DFT results

Crystal  Space group  Case  Functional  Remark  Maximum zone-center phonon frequency (no LO-TO splitting) [cm⁻¹]  experiment
hexagonal ZnTe  P6₄22, hexagonal  +1.5% uniaxial strain along [0001]  PET-MAD-S 1.6 (machine-learned potential)  without LO-TO splitting  188  unstrained ZnTe (zinc blende, F-43m): highest zone-centre phonon = 177 cm⁻¹ (single crystal, 300 K, off-resonance Raman)